## Al2Y (I4/mmm)
r²SCAN results
volume per atom: 21 Å^3/atom

## NaCaLuH6 (P-6, no. 174), -1.5% isotropic strain within the (0001) plane
GGA-PBEsol results
volume per atom: 10 Å^3/atom

## Co3Al (Fm-3m)
AM05 results
volume per atom: 11 Å^3/atom

## Ti8Mo2NiPt (I4/mmm, no. 139)
MACE-MPA-0 (machine-learned potential) results
volume per atom: 16 Å^3/atom

## Cs2AlH5 (P4/mmm, no. 123)
r²SCAN results
volume per atom: 20 Å^3/atom

## HfTaC2 (R-3m, no. 166)
HSE06 results
volume per atom: 12 Å^3/atom

## InGaAl2Sb4 (P-4m2)
SCAN results
volume per atom: 30 Å^3/atom

## Cu2ZnI4 (P-42m, no. 111)
LDA results
volume per atom: 28 Å^3/atom

## Cd3Hg3Se2Te4 (Cm, no. 8), +2.4% [010] uniaxial strain
PET-MAD-S 1.6 (machine-learned potential) results
volume per atom: 33 Å^3/atom

## CaAuAlSi2 (I-4m2, no. 119)
HSE12s results
volume per atom: 19 Å^3/atom

## TiMoS4 (R3m, no. 160), -2.4% [1-100] uniaxial strain
BEEF-vdW results
volume per atom: 20 Å^3/atom

## Cu4As (I4/m, no. 87), -2.4% [110] uniaxial strain
HSE06 results
volume per atom: 13 Å^3/atom

## LaLuNSeF (C2/m, no. 12)
GGA-PBEsol results
volume per atom: 20 Å^3/atom

## Ti3Rh (Pm-3m)
GGA-PBEsol results
volume per atom: 15 Å^3/atom

## LiRu (P-6m2, no. 187)
vdW-DF results
volume per atom: 14 Å^3/atom

## CdZn2SSe2 (Cm), +2% uniaxial strain along [100]
r²SCAN results
volume per atom: 24 Å^3/atom

## Ta5Rh (P4/mmm, no. 123), -1% isotropic strain within the (001) plane
GGA-PBEsol results
volume per atom: 17 Å^3/atom

## K3AlGa2O6 (C2/m, no. 12)
r²SCAN results
volume per atom: 12 Å^3/atom

## Ba2PbF6 (Immm, no. 71), +0.8% isotropic strain within the (010) plane
r²SCAN+SOC results
volume per atom: 19 Å^3/atom

## InSH (P-6m2, no. 187)
WC results
volume per atom: 14 Å^3/atom

## InGa5B2Sb8 (R3m)
HISS results
volume per atom: 26 Å^3/atom

## TlNO3 (thallous nitrate) (R3m, no. 160)
HSE12s results
volume per atom: 18 Å^3/atom
experiment: TlNO3 (Pnma): volume 15.61 Å³/atom (300 K, diffraction)

## YCdInO4 (R3m, no. 160)
vdW-DF3-opt1 results
volume per atom: 15 Å^3/atom

## ordered In0.875Al0.125Sb (F-43m, no. 216)
LDA results
volume per atom: 33 Å^3/atom

## Ca2CuZnO4 (P4/mmm, no. 123)
HSE06 results
volume per atom: 15 Å^3/atom

## Ca4Ga6O13 (I-43m, no. 217)
LDA results
volume per atom: 15 Å^3/atom

## YScGa2O4Se2 (I4mm)
SevenNet-0 (machine-learned potential) results
volume per atom: 17 Å^3/atom

## brownmillerite Sr2In2O5 (Ima2), +1% uniaxial strain along [001]
PET-OMAD-S (machine-learned potential) results
volume per atom: 16 Å^3/atom
experiment: unstrained Sr2In2O5 (Ima2): volume 15.46 Å³/atom (diffraction)

## Ti3Si5 (P-62m)
LDA results
volume per atom: 14 Å^3/atom

## NaCu2Ag3Cl6 (C2, no. 5)
PET-OMat-S (machine-learned potential) results
volume per atom: 25 Å^3/atom

## ZrNb2C2 (Immm, no. 71)
HISS+SOC results
volume per atom: 14 Å^3/atom

## SiSe2 (silicon diselenide) (Cc, no. 9)
optB88-vdW results
volume per atom: 28 Å^3/atom
experiment: SiSe2 (Ibam): volume 28.28 Å³/atom (diffraction)